Calculated properties

1. Pd2BaGe [R-3m, #166]: PBEsol elastic Debye temperature 202.2 K
2. ordered Ti2Ge0.5Si0.5 [P4/mcc, #124], neutral germanium-site vacancy (V_Ge), 24-atom host supercell: HSE06 density of states within about 0.4 eV of the Fermi level 0.466 states/eV per atom
3. Bi3CuO6 [P2/m, #10]: MACE-MPA-0+D3(BJ) (machine-learned potential) bulk modulus 98 GPa
4. Nb2RuSi2 [C2/m], neutral Ru vacancy, 30-atom cell: mBEEF calculated gap between filled and empty levels 0.000 eV
5. Sr3RaS4 [Cmmm, #65], lutetium-on-strontium substitution (Lu_Sr) (site 1 of 2), 1 of 12 replaced: SCAN+rVV10 calculated widest gap near the Fermi level 2.627 eV, calculated gap between filled and empty levels 0.000 eV
6. ReBaF6(11-20) surface [R-3m, #166], film 11.2 angstroms in thickness: r²SCAN ionization energy 6.0 eV
7. CrTa8 [I4/mmm, #139]: MACE-MPA-0 (machine-learned potential) elastic constant C44 48.65 GPa, Poisson's ratio (Hill average) 0.383, longitudinal speed of sound in a polycrystal 4.210 km/s, transverse speed of sound in a polycrystal 1.836 km/s, elastic Debye temperature 238.0 K
8. YNpSb2 [P4/mmm]: PET-OMat-S (machine-learned potential) (remark: without LO-TO splitting) top optical phonon 161 cm-1
9. ordered InTe0.5S0.5 [R3m, #160]: LDA (remark: doubtful: it includes the strain energy of another functional's geometry) energy of formation -0.4 eV/atom
10. ScNbO4 (scandium niobate) [C2/m, #12], (1 1 0) slab, film 11.1 angstroms in thickness: LDA (remark: doubtful: it includes the strain energy of another functional's geometry) surface energy 0.9 J/m2
11. RhNaF6(0 0 1) surface [Fm-3m, #225], film 4.2 angstroms in thickness: r²SCAN+rVV10 ionization energy 7.9 eV
12. AuAlS2 [C2/c], (001) surface, 14.6 Å film: HSE12s ionization energy 6.2 eV
13. D019 InTi3, tantalum-on-indium substitution (Ta_In), 1 of 6 replaced: LDA (remark: doubtful: it includes the strain energy of another functional's geometry) substitution energy 1.2 eV
14. Zr3Ti3CoSe2 [P-62m], Cl substituting for Se, 8.33% Cl: r²SCAN+rVV10 density of states within about 0.4 eV of the Fermi level 0.723 states/eV per atom
15. Cu2BaSe2 [P-3m1, #164]: HISS+SOC calculated band gap 2.0 eV; vs observed: Cu2BaSe2 (Pnma): optical gap = 1.8 eV (roughly, at room temperature, by optical transmission and diffuse reflectance, on a polycrystal)
16. MnV10(1 0 0) surface [C2/m, #12], film 13.7 angstroms in thickness: OFR2 (remark: doubtful: it includes the strain energy of another functional's geometry) surface energy 3.0 J/m2
17. Ag6Pd2Mg [C2/m, #12]: PBEsol density of states within about 0.2 eV of the Fermi level 0.272 states/eV per atom
18. VAl4O7 [Cmcm], neutral O vacancy (site 3 of 3), 24-atom cell, from the pure elements: r²SCAN defect formation energy 6.4 eV
19. AgAt (silver astatide) [F-43m, #216], neutral astatine-site vacancy (V_At), 32-atom host supercell, At-rich regime: PET-MAD-S 1.6 (machine-learned potential) defect formation energy 0.0 eV
20. WTa2Si2 [P4/mbm, #127]: MACE-MPA-0 (machine-learned potential) elastic constant C44 174.8 GPa, Poisson's ratio (Hill average) 0.306, longitudinal speed of sound in a polycrystal 5.955 km/s, transverse speed of sound in a polycrystal 3.151 km/s, elastic Debye temperature 428.0 K
21. CrW4V5(1 1 0) surface [P4/mmm, #123], film 4.3 angstroms in thickness: r²SCAN density of states within about 0.2 eV of the Fermi level 1.448 states/eV per atom
22. CuRh9Mn2 [P4/mmm, #123], neutral manganese antisite on the copper site (Mn_Cu), 48-atom host supercell, chemical potentials taken from the elemental phases: r²SCAN defect formation energy -1.0 eV
23. CoLa2Ba2Te2O12 [R-3, #148]: r²SCAN energy of formation -2.4 eV/atom
24. hcp tin(11-20) surface [P63/mmc, #194], film 11.8 angstroms in thickness: WC (remark: doubtful) density of states within about 0.2 eV of the Fermi level 0.593 states/eV per atom
25. Mn2Nb [P63/mmc, #194], neutral manganese-site vacancy (V_Mn) (site 1 of 2), 36-atom host supercell: LDA density of states within about 0.4 eV of the Fermi level 1.436 states/eV per atom
26. Cu2Ba2SO3 [Fmmm, #69]: r²SCAN volume 18 Å³/atom
27. ordered InSb0.5P0.5 [P-4m2, #115]: MACE-MPA-0 (machine-learned potential) volume 31 Å³/atom
28. SnGaRu2Sc4 [R-3m, #166], lead-on-tin substitution (Pb_Sn), 1 of 4 replaced: r²SCAN+SOC density of states within about 0.4 eV of the Fermi level 0.486 states/eV per atom
29. NbIrCuAl [F-43m], Sn substituting for Al, 1 in 8: HSE06 calculated widest gap near the Fermi level 0.462 eV, calculated gap between filled and empty levels 0.000 eV
30. Al4NiCo2 [R3m, #160]: EAM (force field) shear modulus (Hill average) 44.12 GPa, Young's modulus (Hill average) 118.4 GPa, elastic constant C11 165.3 GPa, elastic constant C12 80.60 GPa, elastic constant C13 112.5 GPa, elastic constant C33 212.7 GPa
31. InTa2Se2S2(1 0 0) surface [Imm2, #44], film 6.8 angstroms in thickness: LDA (remark: doubtful: the gap is so narrow that the bands may be crossed or inverted) calculated band gap 0.1 eV
32. VCuMgO4 [Cmcm, #63]: HSE06 calculated widest gap near the Fermi level 2.812 eV, calculated gap between filled and empty levels 2.812 eV